Simulation summary

Crystal, Symmetry, Case, Functional, Remark, Calculated bandgap [eV], expt.
RhMgIn3, "Pm-3m, no. 221", -, PBEsol, -, 0.00, -
Rb3KNa2Li2Te4, Fmm2, -, SCAN, -, 2.66, -
Ga6AlPSb6, "Imm2, no. 44", ε_biax = -1% in the (001) plane, LDA, doubtful: the gap is so narrow that the bands may be crossed or inverted, 0.08, -
BeCd3S4, "I-42m, no. 121", "+2% strain along [110], no Poisson relaxation", HSE06, -, 2.62, -
SrMg5P4, "P-3m1, no. 164", "+2.25% shear, axes [11-20] and [0001]", GLLB-SC, -, 2.58, -
YTaN2O, "Pmc21, no. 26", at p = 5 GPa, HSE06, -, 3.56, "YTaN2O (alloy, Pnma) at ambient pressure: band gap 2.1 eV (diffuse reflectance)"
La3CuSnSe7, "P63, no. 173", ε_biax = +2% in the (0001) plane, HSE06, -, 2.34, -
NaPbCoH6, "Cm, no. 8", -, LDA, -, 1.23, -
MnCoFe2Ni2, "P2/m, no. 10", fixed MnCoPt2Ni2 cell, HSE06, -, 0.00, -
MgCuSSe, "R3m, no. 160", -, vdW-DF-C09, -, 0.00, -
PbMgSe2, "Pmmn, no. 59", "+3% shear, axes [010] and [100]", HSE06, -, 1.53, -
ScHf3C2Te2, P-6m2, -, MS2, -, 0.00, -
Ga4NAs2Sb, "R3m, no. 160", -, HSE06, -, 0.00, -
Cu2ZnCdGa2S6, "P1, no. 1", "(001) plane strained biaxially by +2.4%, remaining dimensions unchanged", DD-RSH-CAM, -, 2.07, -
cubic SrNbO3, -, ε_biax = +1.6% in the (111) plane, PBEsol+DMFT, -, 0.00, -
V4Pt5Pd, P4/mmm, -, HSE06, -, 0.00, -
C10H12N2, "P21/c, no. 14", at p = 2 GPa, PBEsol+D3(BJ), -, 3.82, -
SO2, "Aea2, no. 41", at p = 2 GPa, GW (G₀W₀@r²SCAN), -, 6.03, -
Sb6GaP4As3, "R3m, no. 160", fixed In6GaP4As3 cell, r2SCAN, -, 0.00, -
2H-WS2, P63/mmc, +1.2% shear strain between [11-20] and [1-100], DD-RSH-CAM, -, 1.70, "unstrained WS2 (P63/mmc): band gap 1.35 eV (indirect, bulk)"
InSnS3, "C2/m, no. 12", fixed InGeS3 cell, vdW-DF-cx, -, 0.84, -
rhombohedral BaTiO3, -, -, HSE06, -, 3.96, BaTiO3 (P4mm): band gap 3.2 eV
Ti5NbIr6, "Immm, no. 71", -, BLYP, -, 0.00, -
C2H4FNS, "P-1, no. 2", at p = 1 GPa, HSE06+D3, -, 3.91, -